Within AM05, cubic BN (space group F-43m, No. 216) is found to have a calculated least direct gap of 8.78 eV. As measured, BN (hexagonal (layered), P63/mmc) has a smallest direct gap of 6.42 eV (film, 300 K, photocurrent excitation spectroscopy).